MS-PBEl run on Pt₂Mo (space group Immm, no. 71) finished: volume = 15 Å³/atom; vs experiment: volume 15.06 Å³/atom (diffraction)